## orthorhombic GeSiCSn (Pmm2)
r2SCAN+SOC results
remark: doubtful: it includes the strain energy of another functional's geometry
heat of formation: 0.47 eV per atom

## TaMoS3Te (P2/m)
r2SCAN+rVV10 results
heat of formation: -0.94 eV per atom

## monoclinic ZnPtZr4 (C2/m)
PET-OMAD-S (machine-learned potential) results
heat of formation: -0.46 eV per atom

## orthorhombic Zn5MgGeO8 (Immm)
r²SCAN results
heat of formation: -1.79 eV per atom

## Ti2Ni2AlBi (I-42d)
LDA results
remark: doubtful: it includes the strain energy of another functional's geometry
heat of formation: -0.45 eV per atom

## tetragonal Ga5AlSr (P4mm)
MACE-MPA-0 (machine-learned potential) results
heat of formation: -0.24 eV per atom

## rhombohedral W2Ba3O9 (R-3c)
r2SCAN+rVV10 results
heat of formation: -2.98 eV per atom

## Ti2Rh3 (I4/mmm)
rMS-RPBEl results
remark: doubtful: it includes the strain energy of another functional's geometry
heat of formation: -0.73 eV per atom

## CuAg3Zn2Sn2S8 (P1)
LDA results
remark: doubtful: it includes the strain energy of another functional's geometry
heat of formation: -0.42 eV per atom

## orthorhombic In2Pt8Ni5Fe (Fmmm)
HSE06 results
remark: doubtful: it includes the strain energy of another functional's geometry
heat of formation: -0.47 eV per atom

## tetragonal Cs2GeI4 (I4/mmm)
LDA results
remark: doubtful: it includes the strain energy of another functional's geometry
heat of formation: -1.50 eV per atom

## monoclinic Cr2Ag2SiS6 (C2/m)
PBEsol results
remark: not the ground state
heat of formation: -0.53 eV per atom

## Sc2S2Se (Immm)
GAM results
remark: doubtful: it includes the strain energy of another functional's geometry
heat of formation: -1.40 eV per atom

## HfPtPd2 (Cmcm)
LDA results
remark: doubtful: it includes the strain energy of another functional's geometry
heat of formation: -0.98 eV per atom

## tetragonal ordered Hf2Sn0.5Ge0.5 (P4/mcc)
LDA results
remark: doubtful: it includes the strain energy of another functional's geometry
heat of formation: -0.48 eV per atom

## orthorhombic Al2Ba3GeSi (Imm2)
PET-MAD-S 1.6 (machine-learned potential) results
heat of formation: -0.54 eV per atom

## rhombohedral B5P2AsSb2 (R3m)
MS0 results
remark: doubtful: it includes the strain energy of another functional's geometry
heat of formation: 0.03 eV per atom

## orthorhombic ordered W0.5Mo0.5C (Imm2)
PBEsol results
heat of formation: -0.24 eV per atom

## CsHg2TlTe4 (I222)
vdW-DF2 results
remark: doubtful: it includes the strain energy of another functional's geometry
heat of formation: -0.28 eV per atom

## orthorhombic Sn4Cu (Ccce)
PBEsol results
heat of formation: -0.03 eV per atom

## tetragonal FeMnCaSi2 (I-4m2)
r²SCAN results
heat of formation: -0.40 eV per atom

## CsRbK4Br6 (C2/m)
HSE06 results
remark: doubtful: it includes the strain energy of another functional's geometry
heat of formation: -1.93 eV per atom

## Mg3HgTe2Se2 (Cmm2)
WC results
heat of formation: -0.82 eV per atom

## rock-salt CeO
r2SCAN+D3(BJ) results
remark: doubtful: it includes the strain energy of another functional's geometry
heat of formation: -3.15 eV per atom

## monoclinic NiN2S2 (C2/m)
r2SCAN+D3(BJ) results
heat of formation: -0.24 eV per atom

## tetragonal Mn3Ta2Hf (P4/mmm)
r2SCAN+rVV10 results
remark: doubtful: it includes the strain energy of another functional's geometry
heat of formation: -0.13 eV per atom

## monoclinic ordered Sn0.6Ge0.4Se2 (C2/m)
rVV10 results
heat of formation: -0.20 eV per atom

## Ag3Sb (P63/mmc)
HSE06 results
remark: doubtful: it includes the strain energy of another functional's geometry
heat of formation: -0.01 eV per atom
experiment: Ag3Sb (Pmm2): formation enthalpy 0.841 kJ/mol (298.15 K, solid-state galvanic cell)

## monoclinic Pd4Ru2Os (C2/m)
PET-MAD-S 1.6 (machine-learned potential) results
heat of formation: 0.18 eV per atom

## monoclinic ZrSr3Ba3O8 (C2/m)
PBEsol results
heat of formation: -2.92 eV per atom

## orthorhombic AlCoNb (Pnma)
PET-OMat-S (machine-learned potential) results
heat of formation: -0.35 eV per atom

## Pb3CdS2Se2 (R-3m)
PET-MAD-S 1.6 (machine-learned potential) results
heat of formation: -0.68 eV per atom